RbSO₂F [P2₁/m, No. 11] by rev-vdW-DF2 => magnetic moment per atom 0.00 μB/atom
Ruddlesden-Popper Sr₂TiO₄, temperature: 300 by HSE => lattice thermal cond. κ_latt ∥ c (T = 300 K, HSE06, Boltzmann eq.) 4.67 W m⁻¹ K⁻¹; vs experimental value: Sr2TiO4 (I4/mmm): thermal conductivity 2.9 W/(m K) (film, 200 nm, along c, 295 K, time-domain thermoreflectance)
Hf₂MoIr [Fm3̄m, No. 225] by r²SCAN (remark: the magnetic order is undecided) => largest atomic magnetic moment 0.14 μ_B, magnetisation μ_0M 0.03 T, magnitude of the spin polarization at the Fermi level 30 %, FM stabilisation energy against the most favourable competing order 2 meV per magnetic atom
Sr3Pd4As4 [Immm] by r²SCAN => average volume per atom 21.8 Å3/atom
Sr6YAl(BO3)6 [R-3], (02-21) surface by r²SCAN => surface energy σ 1.03 J m⁻²
YInSe3 [Cmc21], (010) surface by r²SCAN+rVV10 => surface energy σ 0.13 J m⁻²
Sc₄BS₃ [Cmmm, No. 65] by r²SCAN, for the best-conducting or the mean polarisation (remark: above a zero of ε1 at 0.89 eV that is too damped to count) => lowest plasmon excitation energy (polarization-averaged or polarized along the best-conducting direction) 18.91 eV
CaMgPb [Pnma, No. 62] by r²SCAN+rVV10 => formation energy -0.57 eV atom⁻¹
BaSn₂Bi [Cm, No. 8] by r²SCAN+rVV10 => formation energy -0.55 eV atom⁻¹
CsPd₂Sb [Pmmn, No. 59] by r²SCAN => magnetic moment per atom 0.00 μB/atom
BaNdAl₃O₇ [Cmm2, No. 35] by Slack's formula on r²SCAN's elastic constants => κ_L (Slack, 300 K) 4.2 W m⁻¹ K⁻¹
BaZn2O3 [Cmc21], wavelength: 193, thickness: 2000, diameter: 80, bias: 5, gap: HSE06, bands: semilocal by AMSET (on r²SCAN's bands) => photodiode electron mobility μ_n 67.4 cm²/(V s), mobility μ_p of holes in the photodiode material 2.9 cm²/(V s)
InSbSe₄ [P2/m, No. 10] by r²SCAN+rVV10 => average volume per atom 26.1 Å3/atom
K₂Cu₃Ge₅O₁₄ [P1̄, No. 2] by r²SCAN+U+rVV10 => average volume per atom 13.3 Å3/atom
K₂NaVOF₅ [I4mm, No. 107] by Boltzmann equation in r²SCAN+U => average frequency-normalised phonon broadening at room temperature from r2SCAN+U Boltzmann transport calculations 19.77 %
Ti₂P [Pnma, No. 62] by r²SCAN, intrinsic part, bands filled at 300 K => unconventional spin Hall conductivity (r²SCAN, spin polarisation along the spin flow) 19 ħ/e S/cm, r2SCAN SHC -44 ħ/e S/cm
RuP [Pnma, No. 62] by r²SCAN => average volume per atom 13.5 Å3/atom
MgAuIn [F4̄3m, No. 216] by r²SCAN => mass density 8.33 g/cm³, signed distance to the hull of all other phases (positive above) -37 meV per atom, cohesive energy of the solid 2.97 eV atom⁻¹, DOS at the Fermi level 0.38 per eV per atom
Sc₄Ti₃O₁₂ [P1̄, No. 2], temperature: 300, grain: 20 by GGA-PBEsol => κ_lat,c (300 K, BTE, PBEsol) 3.11 W m⁻¹ K⁻¹
Ba2SiO4 [Pnma] by HSE => calculated direct gap E_g^dir 4.55 eV
ZrMnSi2 [Immm], (110) surface by r²SCAN => surface energy σ 1.87 J m⁻²
Ba3Ga3TaSi2O14 [P321] by r²SCAN => mass density 5.48 g/cm³, signed distance to the hull of all other phases (positive above) -23 meV per atom, cohesive energy of the solid 6.03 eV atom⁻¹
W4Co2C [Fd-3m] by r²SCAN => G-modulus 160 GPa, modulus of elasticity 411 GPa
MgZnPtO₄ [Imma, No. 74], temperature: 300 by HSE => largest eigenvalue of the κ_l tensor at room temperature (HSE06 + BTE) 49.70 W m⁻¹ K⁻¹, isotropic average of κ_l at room temperature in the absence of isotopic disorder (HSE06 Boltzmann transport calculation) 34.64 W m⁻¹ K⁻¹, relative contribution of four-phonon processes to the scattering of heat-carrying modes at room temperature, from the Boltzmann transport equation with HSE06 5.0 %, κ-weighted median phonon MFP (HSE06, BTE, 300 K) 186.9 nm, a-axis lattice thermal conductivity at room temperature (BTE, HSE06) 25.04 W m⁻¹ K⁻¹, b-axis lattice thermal conductivity at room temperature (HSE06, phonon BTE) 49.70 W m⁻¹ K⁻¹